DFT results

ZrBeP2 (P3m1) by r2SCAN → volume 17.3 A^3/atom
SrZnSb2 (P4/nmm) by r2SCAN → width of the photon-energy interval showing hyperbolic behaviour 1.24 eV, metric chroma (C*) 20, L* value 62, CIELAB red–green component 3, b* value -20, lowest principal plasma energy 0.60 eV
BN (F-43m) by HSE06 → calculated minimum vertical gap between the valence and conduction bands 10.65 eV, ρ_calc 3.54 g/cm3 [measured: density 3480 kg/m³ (cubic (β)); BN (hexagonal layered, P63/mmc): smallest direct gap 6.36 eV (film, 300 K, photocurrent excitation spectroscopy)]
CaAu5 (F-43m, no. 216) by phonons alone in r2SCAN, at 300 K → electron mean free path λ at 300 K (r2SCAN) 6.9 nm
BiCuTe3 (R3m, no. 160) by PBE → heat of formation -0.01 eV atom⁻¹
KSnF3 (Pmmn, no. 59) by r2SCAN+rVV10 → magnetic moment 0.00 Bohr magnetons per atom
K2Si4O9 (C2, no. 5) by r2SCAN → volume 16.1 A^3/atom [measured: K2Si4O9 (P63/m): volume 12.00 Å³/atom (diffraction)]
RbIn4 (I4/mmm, no. 139) by phonons alone in r2SCAN, at 300 K → electron mean free path λ at 300 K (r2SCAN) 9.7 nm
Na3LiTi2O6 (C2/c) by HSE06 → calculated electronic band gap 4.95 eV
Li5Mg7Au4 (P-43m, no. 215) by r2SCAN → second-largest principal plasma energy ħω_p as a fraction of the largest 1
Cs3PdH4F (P4/mmm, no. 123) by r2SCAN+rVV10 → ρ_calc 4.49 g/cm3, E_hull (compound itself excluded from the hull) 5 meV per atom, cohesive energy per atom 2.81 eV atom⁻¹
ScTiRuB2 (Pmc2_1, no. 26) by phonons alone in r2SCAN, at 300 K → electron mean free path λ at 300 K (r2SCAN) 13.9 nm
CaLa3Sb4 (Pm-3m) by r2SCAN → ρ_calc 5.63 g/cm3, E_hull (compound itself excluded from the hull) 74 meV per atom, cohesive energy per atom 4.36 eV atom⁻¹, DOS at EF 0.61 per eV per atom
Cs2BaO2 (Pbcn, no. 60) by r2SCAN+rVV10 → calculated electronic band gap 2.00 eV
wurtzite-derived Zn2SbN3 (Cmc21) by HSE06 → heat of formation 0.12 eV atom⁻¹
LaAgSb2 (P4/nmm, no. 129) by r2SCAN+rVV10 → maximum directional plasma frequency ωp,max 5.30 eV, intermediate plasma frequency ωp normalized to the smallest ωp 5.2